DFT results

trigonal ZnSnTeO₆ (P3̄1c) by DFT (r2SCAN) -> mean atomic volume 11.7 Å3/atom
orthorhombic Sc₄GaGeO (Cmcm) by DFT (r2SCAN) -> Js 0.085 T, spin polarization of the density of states at the Fermi level 76 %
monoclinic NiIrSe₄ (C2/m) by r2SCAN+rVV10 -> hyperbolic spectral bandwidth Δ(ħω) 0.00 eV, average interband contribution to Im(ε) in the 800–2500 nm range 32
monoclinic Pd₅Cu₂ (C2/c) by DFT (r2SCAN) -> net magnetic moment μ 0.14 Bohr magnetons per atom
Sc6MgSb2 (P-62m) by DFT (r2SCAN) -> electronic density of states at the Fermi level N(EF) 0.74 per eV per atom
tetragonal Ca₂Rh₃IrSb₄ (P4̄m2) by DFT (r2SCAN) -> plasma energy 3.74 eV, Fermi velocity vF (rms) 4.57 ×10⁵ m/s, ρ0 × λ 17.3 ×10⁻¹⁶ Ω m², minimum plasma frequency 1.63 eV, maximum plasma frequency 4.43 eV, ρλ product along the best axis 12.3 ×10⁻¹⁶ Ω m²
α-LiGaO₂ by r2SCAN shifted to the HSE06 gap -> long-wavelength refractive index 1.82, high-frequency dielectric constant 3.30, real part of the complex refractive index at 589 nm 1.84, Δn (long-wavelength limit) 0.054, birefringence Δn at 589 nm 0.057, Vd 58 [measured: LiGaO2 (Pna21): refractive index 1.7578 (single crystal, at 660 nm, middle principal value), electronic permittivity 2.9 (along b, spectroscopic ellipsometry)]
monoclinic NaAc₂PtO₆ (P2₁/c) by DFT (r2SCAN) -> Js 0.083 T, spin polarization of the density of states at the Fermi level -99 %
rhombohedral KSr₃IrO₆ (R3̄c) by DFT (r2SCAN) -> ΔE to next VB (same spin) 0.51 eV
hexagonal Sc₄InSiN₂ (P6̄m2) by DFT (r2SCAN) -> Vzz(N) 0.27 ×10²¹ V/m², EFG asymmetry (N) 0.00, N quadrupolar coupling magnitude 0.134 MHz, maximum nitrogen nuclear quadrupole resonance (NQR) frequency 0.101 MHz
hexagonal Mg₃Ag₃AuZn₂ (P6̄2m) by DFT (r2SCAN) -> ⟨V_Bader⟩(Mg) 6.2 Å^3, ⟨V_Bader⟩(Ag) 23.4 Å^3, ⟨V_Bader⟩(Au) 29.2 Å^3, ⟨V_Bader⟩(Zn) 18.2 Å^3
orthorhombic TaVB₄ (Immm) by DFT (r2SCAN) -> V quadrupolar coupling magnitude 2.15 MHz, maximum vanadium nuclear quadrupole resonance (NQR) frequency 0.449 MHz, Vzz(B) 0.27 ×10²¹ V/m², EFG asymmetry (B) 0.30, B quadrupolar coupling magnitude 0.265 MHz, maximum boron nuclear quadrupole resonance (NQR) frequency 0.134 MHz
BaNb7O9 (P4/mmm) by DFT (r2SCAN) -> ρλ product along the least favorable axis 84.2 ×10⁻¹⁶ Ω m²
AgNbO(SeO3)2 (Cmcm) by r2SCAN+rVV10 shifted to the HSE06 gap -> a-axis refractive index at 589 nm 2.05, n (E ∥ b, λ = 589 nm) 2.25, index of refraction along c at a wavelength of 589 nm 2.30
monoclinic MgH₄C₄O₆ (C2/c) by r2SCAN shifted to the HSE06 gap -> refractive index at 589 nm normal to the bc plane 1.51, index of refraction along c at a wavelength of 589 nm 1.63, n (E ∥ b, λ = 589 nm) 1.64
triclinic V₂O₅ (P1) by r2SCAN+rVV10 -> ΔHf -2.40 eV per atom [measured: V2O5 (Pmmn): formation enthalpy -1551.3 kJ/mol (298 K)]
hexagonal YCo₃Ga₂ (P6/mmm) by DFT (r2SCAN) -> electronic density of states at the Fermi level N(EF) 0.56 per eV per atom
monoclinic Rb₂NaZn₂H₅C₄O₁₄ (P2₁/c) by hybrid DFT (HSE06) -> calculated bandgap 6.33 eV
rhombohedral Zr₂V₃Mo (R3̄m) by DFT (r2SCAN) -> normalized volume derivative of the magnetic moment, (V/M)(dM/dV) 8.87, bulk modulus 140 GPa
Ta2Mn (Cmcm) by DFT (r2SCAN) -> unscreened Drude plasma energy 4.90 eV, minimum Drude plasma frequency over polarization directions 3.60 eV, position of the lowest plasmon resonance 22.03 eV, solar absorptance at zero transmittance 39 %, luminous transmittance T_lum for a 10 nm thin film 13 %, hyperbolic spectral bandwidth Δ(ħω) 0.00 eV
Cs2Bi2PaTe6 (C2/m) by r2SCAN+rVV10 -> size of the spin moment per protactinium atom with spin-orbit interaction included 0.98 Bohr magnetons
monoclinic Rb₆Pd₂O₅ (Cm) by r2SCAN shifted to the HSE06 gap -> direct absorption onset at α = 10 μm⁻¹ 1.83 eV, ideal solar cell efficiency for a 0.5 μm thick absorber with direct absorption only 27.3 %
tetragonal NbPd₆In (P4/mmm) by DFT (r2SCAN) -> ΔHf -0.50 eV per atom
monoclinic Ni₃Cu₂Ga₂ (C2/m) by DFT (r2SCAN) -> Ni-3d N(EF) per eV per Ni atom 0.70, Cu-3d N(EF) per eV per Cu atom 0.10, Ga-4s N(EF) per eV per Ga atom 0.078, Ga-4p N(EF) per eV per Ga atom 0.29
ThCr2Si2-type LaNi₂As₂ by DFT (r2SCAN) -> La-5d N(EF) per eV per La atom 0.39, La-4f N(EF) per eV per La atom 0.12, Ni-3d N(EF) per eV per Ni atom 0.53, As-4s N(EF) per eV per As atom 0.039, As-4p N(EF) per eV per As atom 0.33
rhombohedral Mg₂Rh₃Sn₂ (R3̄m) by DFT (r2SCAN) -> intensity reflection coefficient at 450 nm 40 %, intensity reflection coefficient at 550 nm 53 %, intensity reflection coefficient at 633 nm 58 %, intensity reflection coefficient at 650 nm 59 %
monoclinic Sr₂Zn₂AsP₂ (C2/m) by DFT (r2SCAN) -> mean Bader charge on strontium atoms 1.43 e, mean Bader charge on zinc atoms 0.56 e, mean Bader charge on arsenic atoms -1.20 e, mean Bader charge on phosphorus atoms -1.39 e
tetragonal WNi₆Zn (P4/mmm) by DFT (r2SCAN) (remark: metallic, and in good metals electrons carry most of the heat) -> bulk-to-shear modulus ratio 2.06, longitudinal acoustic velocity 5.82 km/s, transverse elastic wave velocity vt 3.16 km/s, mean sound velocity vm 3.53 km/s, Debye characteristic temperature 468 K, minimum lattice thermal conductivity κ_min 1.3 W m⁻¹ K⁻¹
Mn2CrF6 (P42/mnm) by r2SCAN+U -> hydrostatic pressure coefficient of the energy gap -3.6 meV/GPa, calculated band gap volume deformation potential 0.35 eV, calculated aV (lowest direct gap) 0.32 eV, normalized volume derivative of the magnetic moment, (V/M)(dM/dV) 0.06, bulk modulus 96.5 GPa
Ag2SbBS4 (Pmn21) by DFT (r2SCAN) -> Ag 4d electron count per atom (filled states) 9.8, Ag 4d-band center vs. VBM (occupied states) -3.22 eV, Sb 5s electron count per atom (filled states) 1.8, Sb 5s-band center vs. VBM (occupied states) -8.64 eV, Sb 5p electron count per atom (filled states) 2.4, B 2p electron count per atom (filled states) 2.3
trigonal TiTa₂Te₄Se₂ (P3m1) by r2SCAN+rVV10 -> ΔHf -0.64 eV per atom
tetragonal Pd₄Ag₅ (I4/mmm) by DFT (r2SCAN) (remark: metallic, and in good metals electrons carry most of the heat) -> bulk-to-shear modulus ratio 3.10, longitudinal acoustic velocity 4.19 km/s, transverse elastic wave velocity vt 1.99 km/s, mean sound velocity vm 2.24 km/s, Debye characteristic temperature 264 K, minimum lattice thermal conductivity κ_min 0.71 W m⁻¹ K⁻¹